Computed values

Ge3Ni2Ta5 (space group P4/mbm) by DFT-r2SCAN → formation energy per atom -0.3 eV atom⁻¹
Cs2K4SbP (space group P4/mmm) by r2SCAN+rVV10 → formation energy per atom -0.5 eV atom⁻¹
cesium telluride (space group Pnma) by DFT-PBE → formation energy per atom -1.0 eV atom⁻¹ [experiment: formation enthalpy = -361.42 kJ/mol (solution calorimetry)]
Mg2NiO6Re (space group R3) by r2SCAN+U+rVV10 → formation energy per atom -2.2 eV atom⁻¹
BaF4Mo (space group I4/mcm) by r2SCAN+U → formation energy per atom -3.2 eV atom⁻¹
manganese(III) oxide (space group Pbcn) by r2SCAN+rVV10 → formation energy per atom -2.0 eV atom⁻¹ [experiment: Mn2O3 (phase not stated): formation enthalpy = -233 kcal/mol (298 K)]
BaCrSe2 (space group Cmcm) by DFT-PBE → formation energy per atom -1.2 eV atom⁻¹
FNSrZn (space group P4/nmm) by r2SCAN+rVV10 → formation energy per atom -1.8 eV atom⁻¹
copper manganese antimonide (space group P4/nmm) by DFT-PBE → formation energy per atom 0.0 eV atom⁻¹
CdIn2P3Rb (space group P6_3/mmc) by DFT-r2SCAN → formation energy per atom -0.4 eV atom⁻¹
awaruite (FeNi3) by DFT-PBE → formation energy per atom -0.1 eV atom⁻¹
Br4F2K2V (space group I4/mmm) by r2SCAN+U+rVV10 → formation energy per atom -2.0 eV atom⁻¹
Au2Mn6Pt (space group I4/mmm) by DFT-r2SCAN → formation energy per atom -0.4 eV atom⁻¹
C3U2W (space group P6_3/mmc) by DFT-r2SCAN → formation energy per atom -0.2 eV atom⁻¹
GaIr2Ti (space group I4/mmm) by DFT-r2SCAN → formation energy per atom -0.8 eV atom⁻¹
Br4CuRb (space group P2_1/c) by r2SCAN+rVV10 → formation energy per atom -0.9 eV atom⁻¹
BaGeS3 (space group P2_1/c) by r2SCAN+rVV10 → formation energy per atom -1.3 eV atom⁻¹
I2La2Po (space group P-3m1) by DFT-PBE → formation energy per atom -1.4 eV atom⁻¹
Sr2Mn2AsF5 (space group I4mm) by r2SCAN+U → formation energy per atom -3.0 eV atom⁻¹
Ge2LaRh3 (space group Imma) by DFT-r2SCAN → formation energy per atom -0.9 eV atom⁻¹
Ba3Lu4O9 (space group R3) by DFT-HSE06 → formation energy per atom -3.3 eV atom⁻¹
silica (space group I-42d) by DFT-PBE → formation energy per atom -2.7 eV atom⁻¹ [experiment: SiO2 (P3221): formation enthalpy = -910.6 kJ/mol (298.15 K, CODATA key value)]
AlHfPt (space group P-62m) by DFT-r2SCAN → formation energy per atom -1.1 eV atom⁻¹
Zr2NTe2 (space group P-3m1) by vdW-DF-cx → formation energy per atom -1.2 eV atom⁻¹